Crystal & Symmetry & System & experiment & Method & Remark & Result \\
\hline
AgGa2Ge & P4/mmm & - & - & DFT (r2SCAN) & doubtful: it relaxed to a cell whose proportions differ from the given one's by over 8% & Debye temperature (elastic) 101.1 K \\
Au2HgGeTeSSe2 & P1 & - & - & SG4 & doubtful & conduction-band effective mass 0.32 mₑ \\
tetragonal Na$_2$AlH$_5$ & P4/mmm, No. 123 & - & - & DFT-LDA & - & formation energy per atom -0.29 eV atom⁻¹ \\
K2AgIrCl6 & P-3m1 & +1% uniaxial strain along [1-100] & - & DFT (PBEsol) & - & total energy per atom referenced to zero strain 0.170 meV/atom; longitudinal stress in uniaxial tension (+) or compression (−) 0.199 GPa \\
monoclinic Li$_2$AlRhO$_4$ & P2/m, No. 10 & - & - & r2SCAN+D3(BJ)-ATM & doubtful & hole effective mass (harmonic mean over directions) 4.741 mₑ \\
AgAl4 & I4/m & - & - & DFT (r2SCAN) & - & D$_{calc}$ 4.390 g/cc; mean nearest-neighbour (NN) spacing 2.810 Å; cell length a 6.348 Å; c 4.051 Å; Ag-site bond length averaged over the 12 nearest neighbours 2.850 Å \\
tetragonal Cd$_2$ZnSe$_3$ & I-4m2, No. 119 & - & Cd2ZnSe3 (alloy, P63mc): band gap 1.99 eV (295 K, photoluminescence) & vdW-DF3-opt1 & - & computed lowest direct band-gap energy E$_{dir}$ 0.644 eV \\
hexagonal Sc$_4$InGeC$_2$ & P-6m2, No. 187 & - & - & DFT (r2SCAN) & - & average volume per atom 17.6 A^3/atom \\
tetragonal Nb$_3$Ni$_2$ & I4/mmm, No. 139 & in the Nb$_3$Pd$_2$ lattice & - & r2SCAN+rVV10 & - & N(E) within ~0.2 eV of E$_F$ 0.996 states/eV per atom \\
Mg2SnPbPAs3 & P1 & - & - & DFT (PBEsol) & - & S-wave velocity of the polycrystalline material 2.075 km s⁻¹; Debye temperature (elastic) 229.1 K \\
tetragonal Ga$_2$SbS$_4$ & I4/m, No. 87 & (001)-plane biaxial strain: +2.4%, cell clamped out of plane & - & MACE-MPA-0 (machine-learned potential) & - & total energy per atom referenced to zero strain 2.421 meV/atom; average in-plane normal stress (+ tensile, − compressive) 0.580 GPa \\
monoclinic InAlSe$_3$ & Cc, No. 9 & - & - & r2SCAN+SOC & - & conduction-band effective mass 0.21 mₑ \\
orthorhombic Ba$_4$SeTe$_3$ & Pmmm, No. 47 & under 3 GPa & - & DFT (PBEsol) & - & static dielectric constant 12.7 \\
sinoite (Si$_2$N$_2$O) & - & (001) in-plane biaxial strain of +3% & - & DFT (PBEsol) & without LO-TO splitting & ω$_{max}$(Γ) 994 1/cm \\
hexagonal Ca$_3$NP & P6$_3$/mmc, No. 194 & - & - & MACE-MPA-0 (machine-learned potential) & - & frequency of the highest optical mode at Γ in the computed cell 571.5 1/cm \\
fluorite-type PtSn$_2$ & - & - & - & optB86b-vdW & - & N(E) within ~0.2 eV of E$_F$ 0.356 states/eV per atom; average Fermi velocity 9.053 10⁵ m/s \\
trigonal Th$_2$N$_2$Se & P-3m1, No. 164 & +2% [1-100] uniaxial strain & - & HISS+SOC & - & computed lowest direct band-gap energy E$_{dir}$ 2.867 eV \\
AlB2-type TiB$_2$ & - & - & - & hybrid DFT (HSE06) & - & lowest ω$_{opt}$(Γ) (< 0 if imaginary) 536.4 1/cm \\
tetragonal AgCd$_2$InS$_4$ & I-42m, No. 121 & under 1.5 GPa & - & DFT (PBEsol) & - & lowest ω$_{opt}$(Γ) (< 0 if imaginary) 39.04 1/cm \\
hexagonal GaBNAs & P-6m2, No. 187 & (0001) in-plane biaxial strain of +0.5% & - & HSE06+D3(BJ) & - & computed E$_g$ 0.43 eV \\
orthorhombic HfZr$_2$TiN$_4$ & Pmmm, No. 47 & - & - & DFT-LDA & doubtful: it includes the strain energy of another functional's geometry & formation energy per atom -2.15 eV atom⁻¹ \\
trigonal Li$_2$BaCaBi$_2$ & P-3m1, No. 164 & - & - & vdW-DF3-opt2 & - & average volume per atom 28.8 A^3/atom \\
orthorhombic NiAuIn & Imma, No. 74 & - & - & BLYP & - & N(E) within ~0.2 eV of E$_F$ 0.379 states/eV per atom \\
orthorhombic Cd$_4$Se$_2$STe & Cmmm, No. 65 & - & - & SevenNet-l3i5 (machine-learned potential) & - & average volume per atom 24.2 A^3/atom \\